Calculated properties

r2SCAN run on Ti2ReC3 (P63/mmc) finished: volume per atom = 10.0 Å³/atom
an optimally tuned hybrid with spin-orbit coupling run on thorium(IV) nitride (R-3m, no. 166) finished: calculated E_gap = 2.18 eV; vs observed: band gap 1.7 eV